DFT results

We ran LAK on SnV2O6 (P-31m) (ferromagnetic (11-20) sheets with alternating magnetization) and found that its net magnetization is 0.00 μ_B/atom. When Zn4FeZr5 (P4/mmm) is calculated with DFT (r2SCAN), the net magnetization is 0.05 μ_B/atom. We ran DFT (r2SCAN) on Cu2Ag2EuSrGe4 (C222) and found that its net magnetization is 0.68 μ_B/atom. When V2ZrSe6 (P-31m) is calculated with PBEsol+SOC, the net magnetization is 0.25 μ_B/atom. When Co6TaHf2Sc3 (Cmmm) is calculated with optB88-vdW, the net magnetization is 0.32 μ_B/atom. We ran DFT (LDA) on Ir3Fe2 (C2/m) (parallel spins) and found that its net magnetization is 0.74 μ_B/atom. We ran r2SCAN+SOC on MgTaCo2 (Fm-3m) and found that its net magnetization is 0.26 μ_B/atom. We ran DFT (PBEsol) on MnNiBa6 (P-31c) (remark: not the ground state) and found that its net magnetization is 0.35 μ_B/atom. We ran DFT (r2SCAN) on VPt3 (P63/mmc) and found that its net magnetization is 0.28 μ_B/atom. When VPt3 (Pm-3m) is measured, the saturation moment per atom is 0.025 μB (4.2 K, high-field magnetization to 150 kOe). When AlMn3Ta2 (Cmmm) ((001) plane strained biaxially by +2.4%) is calculated with DFT (PBEsol), the net magnetization is 0.30 μ_B/atom. When CrAsSe (Pca2_1) (parallel spins) is calculated with M06-SX, the net magnetization is 1.00 μ_B/atom. When Pd9CoMn2 (P4/mmm) is calculated with PBEsol+SOC, the net magnetization is 1.01 μ_B/atom.